| formula | symmetry | system | theory | remark | result | experiment |
|---|---|---|---|---|---|---|
| B2C | Cm, #8 | - | HSE06 hybrid DFT | - | formation energy 0.25 eV atom⁻¹ | - |
| SrP2O3N2 | Pmc21 | - | DFT (PBE) | - | total magnetic moment per atom 0.00 μB/atom | - |
| Co2ThAs2 | P4/nmm, #129 | - | r2SCAN meta-GGA | the magnetic order is undecided | total magnetic moment per atom 0.00 μB/atom | - |
| SnSr3TeS7 | P63, #173 | - | r2SCANh | - | formation energy -1.37 eV atom⁻¹ | - |
| BeWO4 | I41/a | no spin | r2SCAN meta-GGA | - | cell volume per atom 8.4 Å³ per atom | - |
| Eu2IrSn | R3m | - | r2SCAN meta-GGA | - | theoretical density 9.96 g/cm^3; ΔE vs. competing phases 207 meV/atom; cohesive energy (E_coh) 4.18 eV atom⁻¹; electronic density of states at the Fermi level N(EF) 1.40 per eV per atom | - |
| BaAg2 | Fd-3m | - | DFT (PBE) | - | cell volume per atom 26.9 Å³ per atom | BaAg2 (Imma): volume = 27.99 Å³/atom (293 K, diffraction) |
| WBr2F | C2/m, #12 | - | r2SCAN+rVV10 | - | cell volume per atom 22.8 Å³ per atom | - |
| CrB-type manganese monoboride | - | - | r2SCAN meta-GGA | - | cell volume per atom 8.3 Å³ per atom | MnB (Pnma): volume = 8.58 Å³/atom (diffraction) |
| Eu2O2S | P-3m1 | - | DFT (PBEsol) | - | ΔE(f → empty bands) in the Hubbard-I limit 7.8 eV | - |
| NaZnPO4 (sodium zinc phosphate) | C2, #5 | - | r2SCAN meta-GGA | - | total magnetic moment per atom 0.00 μB/atom | - |
| Na2CdH4 | Fddd | - | DFT (PBE) | - | formation energy -0.08 eV atom⁻¹ | - |